crystal  symmetry  case  method  result  experiment
NaAlGe2O6  C2  -  r2SCAN  formation energy per atom -2.20 eV/atom  -
ThNi  Pnma  -  PBE  V/N 21.6 Å3/atom  -
Ca(HF)(AsF₆)₂  P2₁/c  -  HSE06  calculated VBM–CBM gap 8.05 eV  -
CaPb₂O₅  C2/c  -  HSE06  calculated E_g^dir 1.78 eV  -
NaAg2TaSe4  I-42m  (001) surface  HSE06, with the vacuum from r2SCAN+rVV10  IP_HSE06 6.22 eV; HSE06 electron affinity of the most stable surface 3.91 eV  -
MgAl₂S₄  I4̄  gap: HSE06, wavelength: 589, thickness: 500  r2SCAN  calculated Kane parameter E_p for the transition across the lowest direct bandgap 0.00 eV  -
NaLuO₂  C2/m  -  PBEsol  magnetic moment 0.00 μ_B/atom  -
Na3HoCl6  P21/c  -  r2SCAN+rVV10  V/N 24.0 Å3/atom  volume = 25.39 Å³/atom (293 K, diffraction)
ZrBe4Al8  I4/mmm  -  r2SCAN  crystal density 3.15 g/cm³; energy above the lowest-energy combination of other phases 185 meV atom⁻¹; atomisation energy per atom 3.81 eV/atom; total density of states (TDOS) at E_F 0.50 per eV per atom  -
(001) surface of Ge-containing Si at +4% strain and a relative Sb chemical potential of −0.08 eV  -  -  r2SCAN  specific surface energy 0.354 J/m^2; critical Δμ for surface clearing -1.15 eV; distance to the nearest phase transition 0.99 eV; segregation energy (E_segr) -0.0528 eV  -
HfPSe  P4/nmm  -  r2SCAN  V/N 20.0 Å3/atom  -
Ti4Ge2N3  P-3m1  -  r2SCAN  V/N 11.8 Å3/atom  -
AcGaSi (110) surface  P2₁3  -  r2SCAN  vacuum work function 2.58 eV  -
TlCu₃Se₂  C2/m  -  HSE06  calculated E_g^dir 0.93 eV  -
ScHfV₂Si₂  P3̄m1  -  r2SCAN  crystal density 6.37 g/cm³; energy above the lowest-energy combination of other phases 227 meV atom⁻¹; atomisation energy per atom 5.35 eV/atom; total density of states (TDOS) at E_F 0.72 per eV per atom  -
Ca2PtPb  P4/mmm  interstitial H  r2SCAN  binding energy (BE) of one additional H atom 0.51 eV; relaxation volume of one H interstitial 1.9 Å3; ΔM_tot of the cell on adding one H atom 0.00 Bohr magnetons  -
Sn in Al36Ga12N48 at −2% strain  -  -  HSE (32% exact exchange)  formation energy relative to the unstrained binary compounds 50 meV per cation  -
Sr₂YO₂(AsO₄)  Cmc2₁  -  PBE  magnetic moment 0.00 μ_B/atom  -
scheelite ZrGeO₄  -  -  r2SCAN+rVV10  V/N 10.4 Å3/atom  volume = 10.41 Å³/atom (diffraction)
Na₂PbCl₄  Pbam  -  r2SCAN+rVV10  calculated VBM–CBM gap 4.08 eV  -
GaSe, doped with 10^17.7 cm⁻³ Zn, grown at 900 °C with anion share 1  -  -  VASP (PBEsol with hybrid band edges)  log10 of the free hole concentration p in cm⁻³ 15.50; log10(compensating charge concentration [cm^-3]) 17.13; log10 of the solid solubility limit in atoms/cm³ 18.09; chemical-potential supersaturation -0.161 eV  -
LaRh₂Si₂ (103) surface  I4/mmm  -  r2SCAN+rVV10  vacuum work function 3.75 eV  -
BaAl2Se4  Cccm  -  r2SCAN  magnetic moment 0.00 μ_B/atom  -
ZnTe containing 10^19.5 Li atoms/cm³, grown at 1000 °C and anion richness 0.85 (0 = anion-poor, 1 = anion-rich)  -  -  HSE (33% exact exchange) defect and phase energies in mass action  log10 of the solid solubility limit in atoms/cm³ 20.46; chemical-potential supersaturation -0.191 eV  -